DFT results

Formula  Symmetry  System  Theory  Remark  Result  lab value
CuSnF$_{6}$  P-1  -  DFT-r2SCAN  -  cell volume per atom 13.1 A^3/atom  volume = 13.44 Å³/atom (diffraction)
6H-SiC  P6$_{3}$mc  -  GW (G0W0@HSE06)  -  theoretical electronic band gap 3.19 eV  band gap = 3.02 eV (6-layer polytype, an indirect gap, less the exciton's binding energy, at 4.2 K, by photoluminescence)
AlBN$_{2}$  Pmc2$_{1}$  pressure: 4 GPa  M05  -  theoretical electronic band gap 6.52 eV  -
TaCuZn$_{2}$  P4/mmm  -  DFT-PBEsol  -  ρ(300 K) 9.1 uOhm cm  -
SrCaS2  R-3m  +3% biaxial strain in the (10-10) plane  SCAN+rVV10  -  ΔE vs. the undeformed cell 16.19 meV per atom; ⟨σ$_{∥}$⟩ (tension positive) 3.268 GPa  -
Rb$_{2}$Ga$_{2}$SiGe  P-6m2  biaxially strained by +1% in the (0001) plane  DFT-PBEsol  without LO-TO splitting  maximum zone-center phonon frequency (no LO-TO splitting) 340 cm^-1  -
Zn$_{6}$S$_{2}$TeSe$_{3}$  P1  -0.75% uniaxial deformation along [001]  DFT-r2SCAN  -  cell volume per atom 22.4 A^3/atom  -
Rh$_{3}$Ir  Pm-3m  -  DFT-r2SCAN  -  density ρ 15.04 g/cm³; avg. NN distance r$_{NN}$ 2.694 Å; a 3.810 Å; mean distance d$_{avg}$ of the 12 nearest atoms from the Ir site 2.694 Å  -
HgSb$_{2}$S$_{4}$  C2/m  -  rVV10  -  E$_{form}$ -0.35 eV/atom  -
ordered In$_{0.75}$Ga$_{0.25}$As  P-4m2  biaxially strained by +1.5% in the (110) plane  DFT (LDA)  -  ΔE vs. the undeformed cell 2.899 meV per atom; ⟨σ$_{∥}$⟩ (tension positive) 1.186 GPa  -
Ti$_{2}$Mo$_{2}$C$_{3}$  C2/m  biaxially strained by +2.25% in the (001) plane  DFT-r2SCAN  -  cell volume per atom 11.7 A^3/atom  -
TlNbO$_{4}$  P2/c  -  vdW-DF2  -  min. optical phonon freq. at Γ (imag. as negative) 76.86 cm^-1  -
orthorhombic SiS$_{2}$  -  -0.75% uniaxial deformation along [010]  HSE06+BSE  -  E$_{b}$ (lowest direct exciton) 0.962 eV; refractive index at 589 nm including excitonic effects 2.229  -
Mg$_{3}$Zn$_{3}$GeO$_{8}$  C2/m  -  MVS  doubtful  hole eff. mass (directional harmonic avg.) 0.857 m_0  -
RhAlCu$_{4}$  P4/mmm  -  BEEF-vdW  -  E$_{form}$ -0.07 eV/atom  -
Ba2N2Br  C2/c  -1.6% uniaxial strain along [100]  DFT-r2SCAN  -  largest Br–ligand distance in the first coordination shell 3.430 Å; strain averaged over the two transverse directions 0.568 %  -